{"compound": "MoTa2H2", "space_group": "C2/m, monoclinic", "method": "DFT (PBEsol)", "density [g/cm³]": 13.77, "states at Fermi level [per eV per atom]": 0.27}
{"compound": "TiOs2Si", "space_group": "Fm-3m, cubic", "method": "DFT (PBE)", "volume [Å³ per atom]": 14}
{"compound": "Ag2Y", "space_group": "I4/mmm, tetragonal", "lab value": "formation enthalpy = -79.8 kJ/mol (high-temperature direct synthesis calorimetry)", "method": "DFT (r2SCAN)", "formation energy [eV per atom]": -0.3}
{"compound": "TaLiOCl4", "space_group": "C2/m, monoclinic", "method": "DFT (r2SCAN)", "electronic permittivity": 3.92}